According to the study of a defect (r²SCAN+rVV10, along one configuration coordinate), a B substitutional on C (B(C)) in T2-MgAl₂C₂ [P3̄m1] has an acceptor-related photoluminescence bandwidth (room temperature) of 0.40 eV and a defect Huang-Rhys factor S of 5.8.
At the r2SCAN meta-GGA level, a neutral O-site vacancy (V(O)) in AgIn₅Hf₂(BO₃)₈ [R3̄] (O-rich regime) shows a defect formation enthalpy ΔHf of 5.74 eV.
At the harmonic phonons (r²SCAN, with PBEsol's Born charges) level, Gd₂Ti₂O₇ [Fd3̄m] shows a lowest zone-center optical phonon frequency from r2SCAN (imaginary modes shown as negative) of 10 cm-1, a maximum Γ-point phonon frequency ω_max (r²SCAN, no non-analytic term correction) of 768 cm-1, a min. cell-doubling phonon freq. (r2SCAN, imaginary as negative) of 26 cm-1, a frequency of the most unstable phonon mode from r2SCAN (negative, or 0 if all modes are stable) of 0 cm-1, a maximum phonon frequency (r2SCAN) of 794 cm-1 and a mean phonon wavenumber at the r²SCAN level of 332 cm-1.
At the G0W0@r²SCAN (with r²SCAN's spin-orbit coupling added) level, MgZn₃Se₄ [P4̄3m] shows a calculated G0W0+SOC direct band gap of 2.94 eV and a calculated G₀W₀+SOC gap difference Eg(direct) − Eg(fundamental) of 0.00 eV.
At the r2SCAN meta-GGA level, the (01-12) surface of Mn3Co2As5 [R-3m] shows a surface energy per unit area of 1.01 J/m^2.
According to r2SCAN meta-GGA, the (001) facet of Y₃GaC [Pnma] (remark: perhaps lowered by a distortion) has a surface energy per unit area of 1.24 J/m^2.
At the DFT (PBEsol) level, V₃Si [P4₂/n] shows a K0 of 195 GPa. In the lab, V3Si (Pm-3n) shows a bulk modulus of 176.37 GPa (298 K, adiabatic).
At the PBE0 level, NiAl₂GeO₆ [R3] shows a volume of 9.0 Å^3/atom.
According to r²SCAN+U, CuV2O6 [P-1] has a calculated direct band gap of 2.35 eV.
According to r2SCAN meta-GGA, the (112̄0) facet of Mg₉Ge₂S₈ [R3m] has an ionization energy of 4.45 eV.
At the HSE06 hybrid DFT level, Na₃Sc₂V₃O₁₂ [Ia3̄d] shows a calculated direct band gap of 4.80 eV.
At the r²SCAN+rVV10 level, Na₃LuBi₂Te₆ [C2/m] shows a calculated direct band gap of 2.12 eV.
At the r2SCAN meta-GGA level, Y15AgTi15MoO56 [R-3m] shows an enthalpy of formation of -3.51 eV atom⁻¹.
According to derived from the study of a defect (r²SCAN, against HSE06's band edges), and from the study of self-trapping (r²SCAN, with the carrier's self-interaction removed), Ba₃HfO₅ [Amm2] has an energy cost of replacing a hole with a proton of -1.28 eV.
At the r²SCAN+D4 level, TiNbTe₄ [Cmcm] shows an energy per unit area required to peel a layer from the bulk of 31.7 meV/Å² and an exfoliation energy excluding the vdW contribution of 12.1 meV/Å².
At the HSE06 hybrid DFT level, BaNb₂O₆ [P3̄c1] shows a volume of 15.6 Å^3/atom. Measurements on BaNb2O6 (P21/c) find a volume of 13.86 Å³/atom (diffraction).